1. Cs3ReF8 [P63mc]: DFT-r2SCAN Vzz(Cs) -4.09 ×10²¹ V/m², η of the EFG at Cs 0.10, magnitude of the Cs quadrupole coupling constant 0.339 MHz, maximum cesium nuclear quadrupole resonance (NQR) frequency 0.073 MHz, Vzz(Re) 13.5 ×10²¹ V/m², η of the EFG at Re 0.00
2. C2STeY4 [P-6m2, hexagonal]: DFT-HSE06 calculated energy gap including spin-orbit interaction 0.00 eV
3. KBOC [R3m, rhombohedral]: r2SCAN shifted to the HSE06 gap real part of the refractive index at 589 nm with the electric field perpendicular to c 1.59, real part of the refractive index for E ∥ c at 589 nm 1.55
4. RbCe2CuS4 [Cmcm]: r2SCAN+rVV10 dNN(Cu–S) 2.32 angstrom, dNN(Ce–S) 2.78 angstrom, dNN(Rb–S) 3.29 angstrom
5. Al11CoMg17 [Cm, monoclinic]: DFT-r2SCAN average Mg Bader charge 1.39 e, average Co Bader charge -3.75 e, average Al Bader charge -1.81 e
6. Ge4Pd2Y3 [C2/m, monoclinic]: DFT-r2SCAN average interband dielectric loss factor ε″ over the 800–2500 nm band 27
7. CeLi3Pa2Te6 [C2/m, monoclinic]: DFT-HSE06 calculated band gap 0.00 eV
8. AsTe2 [P-3m1, trigonal]: r2SCAN+rVV10 E_f 0.08 eV atom⁻¹
9. Au4MgZn5 [C2/m, monoclinic]: DFT-r2SCAN modulus of rigidity (G) 22.6 GPa, Young modulus 63.3 GPa, Poisson ratio (ν) 0.40, crystal density 11.8 g/cm^3, bulk modulus 106 GPa, A^U 3.4
10. Ni5PtTi6 [P-1, triclinic]: DFT-r2SCAN largest on-site spin moment (sphere-integrated) 0.69 μB
11. tantalum diboride [I41/amd, tetragonal]: DFT-r2SCAN modulus of rigidity (G) 209 GPa, Young modulus 515 GPa, Poisson ratio (ν) 0.23, crystal density 12.3 g/cm^3, bulk modulus 320 GPa, A^U 0.08 [observed: TaB2 (AlB2 type, P6/mmm): density = 12.6 g/cm³ (X-ray density); TaB2 (AlB2-type hexagonal, P6/mmm): bulk modulus = 336.3 GPa (powder, equation of state from high-pressure X-ray diffraction); TaB2 (P6/mmm): shear modulus = 228 GPa (powder), Young's modulus = 478 GPa (ceramic, 298 K, extrapolated to zero porosity)]
12. Sc2PtGa2 [P4/mbm]: DFT-r2SCAN g(EF) 0.55 per eV per atom